| Crystal | Symmetry | lab value | Method | Formation energy [eV/atom] |
|---|---|---|---|---|
| PbCu₂WO₆ (lead copper tungsten oxide) | Pbca | - | r2SCAN+U | -1.46 |
| intermetallic PdBe₂ | Fd3̄m | - | DFT (PBEsol) | -0.42 |
| OsGaAl | Fdd2 | - | HSEsol | -0.52 |
| TiNbSi2Te2 | P4mm | - | r2SCAN+rVV10 | -0.63 |
| Sc₂GeN | P6₃/mmc | - | DFT (r2SCAN) | -1.44 |
| TiGe₇O₁₆ | Fmmm | - | hybrid DFT (HSE06) | -1.87 |
| intermetallic Ca₂Al₃ | Cmcm | - | r2SCAN+rVV10 | -0.27 |
| Na2ZnSnO4 | Pc | - | r2SCAN+rVV10 | -1.76 |
| CsTi₂SbO₆ | P1̄ | - | DFT (r2SCAN) | -2.66 |
| TiMoN₂ (titanium molybdenum nitride) | R3̄m | - | DFT (r2SCAN) | -1.08 |
| BeMoO4 | F-43m | - | hybrid DFT (HSE06) | -2.25 |
| CuAu-ordered GaAlAs2 | P-4m2 | - | r2SCANh | -0.56 |
| BeGeN₂ | P4₁2₁2 | - | DFT (r2SCAN) | -0.72 |
| BeCo2O4 | Imma | - | DFT (r2SCAN) | -1.74 |
| Y3CO | C2 | - | DFT (r2SCAN) | -1.54 |
| MgZrTe₂ (magnesium zirconium telluride) | P6₃/mmc | - | r2SCAN+rVV10 | -0.89 |
| T12-Si | - | - | r2SCANh | 0.06 |
| Li4HgP2 | Cc | - | r2SCAN+rVV10 | -0.60 |
| corundum-type V₂O₃ | R3̄c | formation enthalpy = -1218.8 kJ/mol (hexagonal, 298 K) | DFT (r2SCAN) | -2.65 |
| intermetallic Hg₅Bi₂ | R3̄m | - | r2SCAN+D4 | 0.09 |
| Li₂Sc₃Mg₂Ni₄Zn₃Sb₇ | I4̄m2 | - | hybrid DFT (HSE06) | -0.68 |
| Ca₂CuZn₂AsP₂ | P6₃mc | - | DFT (r2SCAN) | -0.89 |
| intermetallic Ta₂WOs | Fm3̄m | - | DFT (r2SCAN) | -0.35 |
| K₃BaNb₄O₁₂ (potassium barium niobium oxide) | Im3̄m | - | DFT (r2SCAN) | -2.88 |
| ZnAl2SiN4 | P-42m | - | DFT (r2SCAN) | -1.24 |
| intermetallic In₈Pb₂Sn | P3̄m1 | - | DFT (r2SCAN) | 0.03 |
| BaSi₂ (barium silicide) | P6/mmm | BaSi2 (Pnma): formation enthalpy = -140 kJ/mol (powder, Knudsen effusion vapour pressures) | DFT (r2SCAN) | -0.39 |
| intermetallic TiNb₄Al | P4/mmm | - | DFT-LDA | -0.09 |
| TlGaTe₂ (thallium gallium telluride) | I4/mcm | - | r2SCAN+rVV10 | -0.44 |
| CoAsS | Pmn21 | - | DFT (r2SCAN) | -0.48 |
| Hf2BeAs2 | P63/mmc | - | DFT (r2SCAN) | -0.68 |
| SOF₂ | Pmn2₁ | - | r2SCAN+rVV10 | -1.64 |